First-principles data

BaRhAg2 (R3m) by r2SCAN => DOS near E<sub>F</sub> (about ±0.2 eV) 0.430 states/eV per atom, avg. Fermi velocity v<sub>F</sub> 6.263 10⁵ m/s, directionally averaged bare plasma frequency 4.276 eV, in-plane Drude plasma frequency 4.962 eV, c-axis Drude plasma frequency 2.370 eV, direction-averaged ρλ 17.62 10⁻¹⁶ Ω m²
trigonal CsPbIrH<sub>6</sub> (P3m1), constrained to the RbPbIrH<sub>6</sub> lattice by HSE06 => calculated minimum direct band gap 3.295 eV
MgBeGe2AsP3 (P1) by PBEsol => calculated band gap 0.86 eV
Mg2SeTe (P3m1) by PET-OMAD-S (machine-learned potential) => C<sub>44</sub> 10.42 GPa, polycrystalline Poisson's ratio ν (Hill average) 0.367, polycrystalline longitudinal sound velocity 3.885 km s⁻¹, v<sub>t</sub> (polycrystal) 1.782 km s⁻¹, Debye temperature derived from elastic moduli 193.3 K
tetragonal Co<sub>2</sub>NiCdN (P4/mmm) by SCAN (remark: doubtful: the cells may be in different spin or electronic states, so their differences needn't come from the stated change) => DOS near E<sub>F</sub> (about ±0.2 eV) 0.253 states/eV per atom, spin polarization near the Fermi level -13.52 %, largest local spin magnetic moment μ<sub>spin</sub> 1.423 μB
orthorhombic HgSnSe (Cmme), ε<sub>biax</sub> = +2% in the (001) plane, all other strains zero by rVV10 (remark: without LO-TO splitting) => highest optical phonon frequency at Γ 146 cm^-1
monoclinic W<sub>2</sub>OF<sub>8</sub> (C2/m), +3.6% (001) biaxial strain by HSE06 => calculated minimum direct band gap 1.213 eV
BaY2Se3 (P-3m1), on the lattice of BaLa2Se3 by WC => DOS near E<sub>F</sub> (about ±0.2 eV) 0.484 states/eV per atom
monoclinic MgCu<sub>2</sub>SiSeTe<sub>3</sub> (Cm), +0.75% (001) biaxial strain by HSE06 => lattice parameter a 8.591 Å, lattice constant b 8.632 Å, cell length c 7.128 Å, density ρ 4.997 g/cm³, ⟨d<sub>NN</sub>⟩ 2.473 Å, shortest Se–X distance (X in the first shell) 2.322 Å
rhombohedral Na<sub>2</sub>Li<sub>2</sub>BaP<sub>2</sub> (R-3m) by PET-OMAD-S (machine-learned potential) => bulk elastic modulus 34 GPa
tetragonal BaTaNO<sub>2</sub> (P4mm) by LDA => mean atomic volume 13.5 A^3/atom
orthorhombic HfGa<sub>5</sub> (Cmmm) by PBEsol => ΔE<sub>f</sub> -0.20 eV atom⁻¹
thortveitite-type In<sub>2</sub>Ge<sub>2</sub>O<sub>7</sub> (C2/m) by SevenNet-l3i5 (machine-learned potential) => ΔE<sub>f</sub> -1.63 eV atom⁻¹
tetragonal PtRh<sub>4</sub>Ti<sub>5</sub> (P4/mmm) by r2SCAN => DOS near E<sub>F</sub> (about ±0.2 eV) 1.123 states/eV per atom
SrMgAl2 (R3m) by optB88-vdW => DOS near E<sub>F</sub> (about ±0.2 eV) 0.568 states/eV per atom, avg. Fermi velocity v<sub>F</sub> 5.032 10⁵ m/s
tetragonal LaHfGe (P4/nmm) by PET-OMat-S (machine-learned potential) (remark: without LO-TO splitting) => highest optical phonon frequency at Γ 163 cm^-1
B20 RuGe (P2<sub>1</sub>3) by LAK => calculated band gap 0.26 eV; vs measured: band gap 0.15 eV (B20 cubic, ceramic, electrical resistivity)
trigonal BaCo<sub>2</sub>F<sub>6</sub> (P-31m), uniaxially strained by +2.4% along [11-20], zero transverse strain by HSE06 => ⟨d<sub>NN</sub>⟩ 2.124 Å, shortest Co–X distance (X in the first shell) 2.061 Å, longest center-to-vertex distance in the Co coordination polyhedron 2.075 Å
tetragonal Co<sub>4</sub>Al<sub>3</sub>Ge (P4/mmm), -1% (001) biaxial strain by r2SCAN => net spin moment 0.21 μB per atom
monoclinic ordered HgBr<sub>1.5</sub>I<sub>0.5</sub> (Cm), at 1 GPa by LDA (remark: doubtful: it relaxed to a cell whose proportions differ from the given one's by over 8%) => mean atomic volume 28.4 A^3/atom
PdSi (P213) by PET-OMAD-S (machine-learned potential) => polycrystalline longitudinal sound velocity 5.197 km s⁻¹, v<sub>t</sub> (polycrystal) 2.094 km s⁻¹, Debye temperature derived from elastic moduli 293.5 K
orthorhombic NbMoRhAl<sub>5</sub> (Pmm2) by PBEsol => Debye temperature derived from elastic moduli 476.0 K
rhombohedral ordered In<sub>0.25</sub>Al<sub>0.75</sub>Sb<sub>0.75</sub>As<sub>0.25</sub> (R3m) by PBEsol => mean atomic volume 28.8 A^3/atom
cubic Ba<sub>2</sub>FeTaO<sub>6</sub> (Fm-3m) by r2SCAN (remark: not the ground state; without LO-TO splitting) => highest optical phonon frequency at Γ 788 cm^-1
tetragonal ZrNiCuSi<sub>2</sub> (I-4m2), ε_[100] = +1.2%, uniaxial by r2SCAN => lowest ω<sub>opt</sub>(Γ) (< 0 if imaginary) 158.1 cm^-1
Al2RuCu (Fm-3m) by vdW-DF2 => mean atomic volume 14.4 A^3/atom
tetragonal Ni<sub>3</sub>InAl<sub>2</sub> (P4/mmm) by PBEsol => DOS near E<sub>F</sub> (about ±0.2 eV) 0.370 states/eV per atom, Voigt–Reuss–Hill shear modulus 69.04 GPa, Young's modulus (Voigt–Reuss–Hill average) 180.7 GPa, C<sub>11</sub> 212.3 GPa, C<sub>12</sub> 140.5 GPa, C<sub>13</sub> 119.0 GPa
rhombohedral BaIrF<sub>6</sub> (R-3m), -0.75% (11-20) biaxial strain by PBEsol => DOS near E<sub>F</sub> (about ±0.2 eV) 0.922 states/eV per atom, spin polarization near the Fermi level -97.92 %, largest local spin magnetic moment μ<sub>spin</sub> 0.549 μB, strain-induced change in total energy 0.425 meV atom⁻¹, avg. in-plane stress (+ = tension) -0.737 GPa
hexagonal TaRu<sub>5</sub> (P-62m) by PBEsol+DMFT => long-time d-shell moment in the paramagnet (maximum over sites) 0.136 μB, largest instantaneous d-shell magnetic moment 1.569 μB, effective mass enhancement 1.168
orthorhombic ordered Mg<sub>0.5</sub>Zn<sub>0.5</sub>O (Pmmn), -0.75% (100) biaxial strain by B1WC => calculated minimum direct band gap 4.597 eV; vs measured: Mg0.5Zn0.5O (alloy, P63mc): band gap 4.5 eV (film)
cubic TaNiCo<sub>4</sub> (F-43m) by MACE-MPA-0 (machine-learned potential) => ΔE<sub>f</sub> -0.10 eV atom⁻¹
trigonal Zr<sub>2</sub>Sn<sub>2</sub>PtS<sub>10</sub> (P-3m1), at 1 GPa by LDA => calculated minimum direct band gap 1.085 eV